Task: estimate the r²SCAN+U result for O3V2 (C2/c, #15).
Answer: lead of the best altermagnetic order over the best other -15.9 meV per magnetic atom

Task: estimate the r2SCAN result for Ga2O5Zn2 (Imma, #74).
Answer: magnetic moment 0.0 μB per atom

Task: estimate the r²SCAN+DMFT at 600 K with a fixed double counting, paramagnetic result for Fe6Ti2W5 (R-3m, #166) (double counting: fixed, bands: r2scan, kelvin: 600).
Answer: paramagnet's gap by DMFT 0.0 eV and paramagnet's largest lasting local moment along one axis by DMFT 0.56 μB

Task: estimate the r2SCAN result for Hf3N4 (Pnma, #62).
Answer: volume 12 Å³ per atom
In the lab, Hf3N4 (I-43d) shows a volume of 10.75 Å³/atom (diffraction).

Task: estimate the r²SCAN+rVV10 result for CO2Si2 (P1, #1).
Answer: formation energy -1.9 eV per atom

Task: estimate the GW (G0W0@r²SCAN) result for Al2BeN4Si (Pmn21, #31).
Answer: calculated band gap 7.3 eV

Task: estimate the r2SCAN result for CuHgMn2 (Fm-3m, #225).
Answer: density 9.87 g/cm³, energy above competing phases 147 meV/atom, cohesive energy 2.65 eV/atom and states at Fermi level 0.54 per eV per atom

Q: What does r²SCAN+rVV10 give for PdV4 (I4/m, #87)?
A: The magnetic moment is 0.0 μB per atom.

Q: What does r2SCAN give for ZrTi2Ni (Cmcm)?
A: The bulk modulus is 123 GPa.

Task: estimate the r2SCAN result for CMnN2 (R-3m, #166).
Answer: calculated band gap 1.9 eV
As measured, it has a band gap of 3.4 eV (powder, 295 K, N K-edge X-ray emission and absorption).

Task: estimate the r2SCAN result for alpha-cristobalite AlO4P(011).
Answer: surface energy 1.3 J/m²

Task: estimate the r²SCAN+U result for CrO5PtY (P21/c, #14).
Answer: magnetic moment 0.0 μB per atom